crystal  space group  system  method  remark  result  experiment
Co₃Ti₃Si₂Ge  No. 174  ε_biax = +2% in the (0001) plane, all other strains zero  CHGNet 0.3.0 (machine-learned potential)  -  energy relative to the unstrained cell 10.36 meV/atom; mean in-plane stress, positive in tension 5.931 GPa  -
Mg₃N₂O₈  No. 14  -  PBE  -  electron effective mass 0.51 electron masses  -
15R-zinc(II) sulfide  No. 160  -  r²SCAN  -  lowest optical phonon at the zone centre (negative if imaginary) 49.37 cm⁻¹; mean electronic relative permittivity 5.411; long-wavelength refractive index (mean over directions) 2.326; birefringence (extraordinary less ordinary index) 0.010  ZnS (phase not stated): electronic permittivity = 5.2 (optical dielectric constant), refractive index = 2.37 (single value); ZnS (wurtzite, P63mc): size of the birefringence = 0.02
AgCoMnGe  No. 216  -  AM05  -  magnetic moment 1.01 μB per atom  -
Zn₂CdTe₃  No. 20  -  PET-OMAD-S+D3(BJ) (machine-learned potential)  -  lowest optical phonon at the zone centre (negative if imaginary) 37.49 cm⁻¹  -
WCrO6  -  sheet  r²SCAN+rVV10  doubtful  ionization energy 8.14 eV  -
rock-salt titanium mononitride  -  (001)-plane biaxial strain: +0.75%  PBE  -  volume 9.7 Å³ per atom  unstrained TiN (Fm-3m): volume = 9.49 Å³/atom (diffraction)
Al₂BiLaO₆  No. 132  +1.5% axial strain in the [100] direction  PBEsol  -  volume 10.8 Å³ per atom  -